HSE12 predicts that a two-dimensional structure of ordered Hf0.5Zr0.5S1.75Se0.25 (space group Cm) (2 layers thick) (remark: doubtful: the k-mesh, or the interpolation on it, may be too coarse) has an ionization energy of 6.97 eV. r2SCAN+rVV10 gives MgCuP (space group P-62m) a heat of formation of -0.50 eV/atom. r2SCAN+rVV10 gives Na substituting for Pb (site 3 of 3) in Pb5Sn3Te8 (space group Cmmm) (1 in 10) (remark: doubtful: the cells may differ in a second way, such as a distortion that only some of them made, so their differences needn't come from the stated change) a computed widest band gap in the vicinity of the Fermi level of 0.204 eV and a computed electronic gap between occupied and empty levels of 0.000 eV. DFT (LDA) gives P_S (next to 3 Ti) in TiMoS2Se2 (space group P3m1) (substitution level 1/8) a density of electronic states g(E) within roughly 0.4 eV on either side of the Fermi level of 0.287 states/eV per atom. HSE12s predicts that nickel stannate (NiSnO3) (space group R3c) has a computed widest band gap in the vicinity of the Fermi level of 3.548 eV, a computed electronic gap between occupied and empty levels of 3.548 eV and a largest local spin magnetic moment μ_spin of 1.763 Bohr magnetons. HISS gives Ba2Pt2Al (11-20) (space group R-3m) (8.7 Å thin film) (remark: doubtful: it includes the strain energy of another functional's geometry) an E_surf of 0.61 J m⁻². PET-OMat-S (machine-learned potential) gives nickel(II) tungstate (NiWO4) (space group P2_1/c) (remark: without LO-TO splitting) a highest-frequency Γ mode without LO–TO splitting of 869 cm-1. Measurements on NiWO4 (P2/c) find a highest zone-centre phonon of 887 cm⁻¹ (powder, Raman scattering). r2SCAN+rVV10 gives neutral O_i in ZrTi2Sn2S10 (space group P3m1) (cell size N_atoms = 45) a computed widest band gap in the vicinity of the Fermi level of 0.439 eV and a computed electronic gap between occupied and empty levels of 0.439 eV. DFT (PBEsol) gives HfAgZn (1 1 0) (space group I4mm) (10.8 Å thin film) a WF of 4.17 eV. PBEsol+DMFT predicts that neutral O_i in CrNbCN (space group P4/mmm) (cell size N_atoms = 32) has a maximum dynamically screened moment of a d shell in the paramagnetic state of 2.438 Bohr magnetons and a highest instantaneous on-site magnetic moment of the d electrons of 2.853 Bohr magnetons. DFT (r2SCAN) gives LaSbO4 (space group I41/a) an average electron effective mass of 0.48 mₑ. hybrid DFT (HSE06) predicts that ScAg2InO4 (10-10) (space group P-3m1) (5.6 Å thin film) has a computed E_g^dir of 3.065 eV.